Calculated properties

## YAlN2 (P4/mmm)
hybrid DFT (HSE06) results
calculated Eg^dir: 1.544 eV

## rhombohedral PbSnSSe (R3m, no. 160)
hybrid DFT (HSE06) results
calculated Eg^dir: 0.445 eV

## rhombohedral SrMgF4 (R-3m, no. 166)
HSE06@PBE results
calculated Eg^dir: 8.579 eV

## MoS2, two-dimensional structure
non-SCC DFTB+LJ (tight binding) results
calculated Eg^dir: 1.629 eV

## monoclinic ordered YTa0.5Nb0.5O4 (C2, no. 5), (100)-plane biaxial strain: -0.75%
DFT (LDA) results
calculated Eg^dir: 3.709 eV

## SnO2 (P6222)
PBE0@PBE results
calculated Eg^dir: 4.271 eV
expt.: SnO2 (P42/mnm): band gap 3.7 eV (n-type)

## trigonal ordered Ga0.25Al0.75N (P3m1, no. 156), +1.6% uniaxial strain parallel to [0001]
GW (G0W0 from PBE) results
calculated Eg^dir: 4.644 eV
expt.: Ga0.25Al0.75N (alloy, wurtzite, P63mc): band gap 5.25 eV (film, 300 K, deep-UV photoluminescence)

## orthorhombic KIn2Cl3 (Immm, no. 71)
PBE0 results
calculated Eg^dir: 3.365 eV

## rhombohedral Li8GeO6 (R-3, no. 148), (0001)-plane biaxial strain: +1.6%
hybrid DFT (HSE06) results
calculated Eg^dir: 5.835 eV

## AlN (P63/mmc)
B3LYP results
calculated Eg^dir: 4.300 eV
expt.: AlN (F-43m): smallest direct gap 5.93 eV (film, spectroscopic ellipsometry)

## Ge3HfO8 (Immm), -1.5% uniaxial strain along [010]
HSE06@PBE results
calculated Eg^dir: 3.482 eV

## orthorhombic Sc2YAl3O9 (Cmmm, no. 65), external pressure of 2 GPa
vdW-DF-cx results
calculated Eg^dir: 2.032 eV